Q: What does MACE-MPA-0 (machine-learned potential) give for Hf₂CN(010) surface (space group No. 59) (6.8 Å thick layer)?
A: The surface energy is 1.80 J/m2.

Task: estimate the PBEsol result for intermetallic W₃Mo₂ (space group No. 12).
Answer: shortest distance between two atoms 2.720 Å

Q: What does PBE give for neutral aluminum on the indium site (Al_In) (site 1 of 3) in indium gallium aluminum nitride (In₄Ga₃AlN₈) (space group No. 81) (simulation box of 32 atoms)?
A: The mean outward shift of the defect site's first shell of neighbours is -0.216 Å and the largest shift of a host atom is 0.218 Å.

Q: What does LDA give for a 2D form of HfSSe (space group No. 12) (3-layer)?
A: The electron affinity is 5.41 eV.

Task: estimate the PBEsol result for the (112̄0) surface of cobalt silver silicide (CoAgSi₄) (space group No. 166) (3.8 Å thick layer).
Answer: mean distance to the nearest neighbour 2.270 Å, distance between the film's outermost nuclei 1.999 Å and shortest distance between two atoms 2.185 Å

Q: What does PBE give for BaSrZrSnO₆ (space group No. 216)?
A: The energy of formation is -2.73 eV/atom.

Task: estimate the SevenNet-0 (machine-learned potential) result for hafnium titanium molybdenum silicide (Hf₂TiMoSi₈) (space group No. 3).
Answer: shear modulus (Hill average) 48.53 GPa, Young's modulus (Hill average) 131.3 GPa and highest zone-centre vibration of the computed cell 329.8 cm⁻¹

Task: estimate the SevenNet-0 (machine-learned potential) result for fergusonite LaNbO₄ (remark: doubtful: this method may have relaxed the cell to another structure than the given one).
Answer: volume 14.5 Å³/atom
When LaNbO4 (C2/c) is measured, the volume is 13.85 Å³/atom (diffraction).

Q: What does PBEsol give for mercury gallium selenide (HgGa₂Se₄) (space group No. 5)?
A: The calculated band gap is 0.91 eV.
When HgGa2Se4 (I-4) is measured, the band gap is 1.95 eV (single crystal, photoelectric measurements).

Task: estimate the PET-MAD-S 1.6+D3(BJ) (machine-learned potential) result for Sb4Se3TeS2 (space group Cm).
Answer: shear modulus (Hill average) 13.62 GPa, Young's modulus (Hill average) 35.14 GPa, highest zone-centre vibration of the computed cell 246.2 cm⁻¹, energy of mixing from Sb4Se3Te3 and Sb4Se3S3 in the P-1 structure -10.20 meV/atom and Poisson's ratio (Hill average) 0.290

Q: What does PET-OMat-S (machine-learned potential) give for a substitutional silicon impurity at the indium site (Si_In) in InBP₂ (space group No. 160) (site fraction 1/7)?
A: The substitution energy is -0.92 eV.

Task: estimate the PET-OMat-S (machine-learned potential) result for intermetallic TiNi₃Al₂(112̄0) surface (space group No. 164) (4.1 Å thick layer).
Answer: surface energy 1.64 J/m2